Calculated properties

Q: What does r²SCAN+D3(BJ)-ATM give for S substituting for Te in tetradymite-type Sb2SeTe2 (space group R-3m) (1 in 14)?
A: The computed widest gap near the Fermi level is 0.297 eV and the computed gap between filled and empty levels is 0.297 eV.
As measured, undoped Sb2SeTe2 (R-3m) has a band gap of 0.34 eV (296 K, optical transmission).

Task: estimate the HSE result for neutral antisite manganese on the mercury sublattice in Hg1 Mn1 O3 (space group R-3) (supercell of 30 atoms).
Answer: computed widest gap near the Fermi level 2.449 eV, computed gap between filled and empty levels 2.449 eV, net spin moment of the cell 5 μB and largest spin moment on one atom 4.310 μB

Task: estimate the SOGGA result for Si substituting for P in InGa2AlP4 (space group I-4) (1 in 16).
Answer: computed widest gap near the Fermi level 1.071 eV and computed gap between filled and empty levels 0.000 eV

Task: estimate the RS-DDH result for a titanium-on-bismuth substitution in Bi2 O9 Si3 (space group P63/m) (sublattice concentration 1/4).
Answer: computed widest gap near the Fermi level 4.502 eV, computed gap between filled and empty levels 4.502 eV, net spin moment of the cell 1 μB and largest spin moment on one atom 0.864 μB

Task: estimate the HSE result for a neutral H interstitial in Ba2CoSi2O7 (space group C2/c) (24-atom cell).
Answer: computed widest gap near the Fermi level 2.356 eV, computed gap between filled and empty levels 2.356 eV, net spin moment of the cell 5 μB and largest spin moment on one atom 2.613 μB

Task: estimate the HSE result for Ag1 Cu1 Hg1 S4 Sn1 (space group I-4).
Answer: computed widest gap near the Fermi level 0.904 eV and computed gap between filled and empty levels 0.904 eV

Task: estimate the r²SCAN result for Ba2FeGe2O7 (space group P-421m).
Answer: computed widest gap near the Fermi level 1.497 eV and computed gap between filled and empty levels 0.535 eV

Task: estimate the DSH result for F substituting for O (site 4 of 6) in AlNbO4 (space group P2) (1 in 24) (remark: doubtful).
Answer: computed widest gap near the Fermi level 4.217 eV

Q: What does HSE give for a sulfur-on-oxygen substitution in powellite (calcium molybdate) (sublattice concentration 1/16)?
A: The computed widest gap near the Fermi level is 3.522 eV and the computed gap between filled and empty levels is 3.522 eV.
As measured, undoped CaMoO4 (I41/a) has a band gap of 4.76 eV (single crystal, optical absorption edge).

Task: estimate the HSE result for In4P3As (space group I212121).
Answer: computed widest gap near the Fermi level 1.105 eV and computed gap between filled and empty levels 1.105 eV

Q: What does SOGGA11-X give for a neutral selenium vacancy (next to 3 K, 1 Sn and 2 Zr) in K2 Se4 Sn1 Zr1 (space group P2/m) (supercell of 32 atoms) (remark: doubtful: a hybrid seldom loses a moment, so this one has probably kept a false state from its start)?
A: The computed widest gap near the Fermi level is 1.999 eV, the computed gap between filled and empty levels is 1.999 eV, the net spin moment of the cell is 0.000 μB and the largest spin moment on one atom is 0.252 μB.

Q: What does HSE give for a neutral chlorine vacancy in Ba3 Cl2 Si1 (space group Immm) (supercell of 30 atoms)?
A: The computed widest gap near the Fermi level is 0.210 eV, the computed gap between filled and empty levels is 0.210 eV, the net spin moment of the cell is 1 μB and the largest spin moment on one atom is 0.029 μB.

Task: estimate the r²SCAN result for a gallium-on-cadmium substitution (next to 4 Te) in Cd4 Se1 Te3 (space group Amm2) (25% Ga-doped).
Answer: computed widest gap near the Fermi level 0.397 eV and computed gap between filled and empty levels 0.000 eV

Task: estimate the HISS result for a neutral P-on-In antisite (site 3 of 4) in In4AlP2As3 (space group P1) (30-atom cell).
Answer: computed widest gap near the Fermi level 0.698 eV and computed gap between filled and empty levels 0.698 eV

Task: estimate the r²SCAN+D3(BJ) result for a silicon-on-bismuth substitution in anti-Ruddlesden–Popper Ca4Bi2O (sublattice concentration 1/10).
Answer: computed widest gap near the Fermi level 1.061 eV and computed gap between filled and empty levels 0.000 eV

Task: estimate the HSE result for Mg3 S4 Se2 Zn3 (space group P3m1).
Answer: computed widest gap near the Fermi level 3.076 eV and computed gap between filled and empty levels 3.076 eV